Computed values

cubic PdSi(001) surface (P2_13, cubic), 9.8 Å thick layer; optB88-vdW; electron work function 4.7 eV
orthorhombic Nb2TaCN2(010) surface (Imm2, orthorhombic), 8.8 Å thick layer; GGA-PBE; electron work function 2.9 eV
B27 TiSi(100) surface, 9.8 Å thick layer; GGA-PBE; electron work function 3.0 eV
MoWS4, Bi-on-Mo substitution in a sheet, with 16.7% bismuth; r²SCAN; electron work function 5.6 eV
TaNbW2O8 (Cmm2), (010) surface, 10.5 Å film; r²SCAN; electron work function 4.4 eV
bcc In(111) surface, 9.9 Å thick layer; PBE+D3(BJ); electron work function 3.8 eV; vs experimental value: In (I4/mmm): work function = 4.12 eV
orthorhombic MoTa(100) surface (Cmmm, orthorhombic), 11.2 Å thick layer; GGA-PBE; electron work function 3.9 eV
fcc Pd(111) surface, 13.4 Å thick layer; GGA-PBEsol; electron work function 5.4 eV; vs experimental value: work function = 5.67 eV ((111) face, from a review of measurements)
rhombohedral NiRuGe4(11-20) surface (R-3m, rhombohedral), 6.1 Å thick layer; GGA-PBEsol; electron work function 4.6 eV
WAlN2 (P3m1), (11-20) surface, 7.4 Å film; AM05; electron work function 3.5 eV
WTaS4, La-on-Ta substitution in a sheet, 1 of 6 replaced; RPBE; electron work function 5.7 eV
VIrO4 (Cmmm), (100) surface, 12.6 Å film; LDA; electron work function 6.3 eV